Simulation summary

crystal & space group & system & observed & functional & remark & result \\
\hline
cristobalite-like GeSe2 & I-42d & - & - & DFT-PBEsol & without LO-TO splitting & top optical phonon 290 cm-1 \\
wurtzite AlN & P63mc & at 3 GPa & AlN (P63mc) at ambient pressure: volume 10.43 Å³/atom (diffraction) & optB88-vdW & - & volume 10.6 Å³/atom \\
lithium palladium hydride (Li₂PdH₂) & I4/mmm & - & - & DFT-PBEsol & - & lattice constant a 3.058 Å; lattice constant c 10.23 Å; density 4.245 g/cm³; mean distance to the nearest neighbour 1.782 Å \\
TiRuAgCu intermetallic & I4̄m2 & - & - & DFT-PBE & - & volume 14.6 Å³/atom \\
TiNbCo₆ intermetallic & P6̄m2 & - & - & SevenNet-l3i5 (machine-learned potential) & - & elastic constant C44 49.26 GPa; Poisson's ratio (Hill average) 0.383; longitudinal speed of sound in a polycrystal 5.739 km/s; transverse speed of sound in a polycrystal 2.499 km/s; elastic Debye temperature 368.1 K \\
C & Fd-3m & at 12 GPa & C (diamond, Fd-3m) at ambient pressure: band gap 5.5 eV & PBE0@PBE & - & calculated band gap 5.99 eV \\
B2 CaCd & - & - & - & PET-OMAD-S (machine-learned potential) & without LO-TO splitting & top optical phonon 151 cm-1 \\
tetragonal lead titanium oxide & - & +2.4% biaxial strain in the (001) plane & - & DFT-PBE & - & calculated smallest direct gap 1.887 eV \\